According to DFT (r2SCAN), Co2VGa (Fm-3m) has an enthalpy of formation of -0.32 eV/atom. In experiments on it, the formation enthalpy is -113.6 kJ/mol (powder, 298 K, high-temperature direct synthesis calorimetry).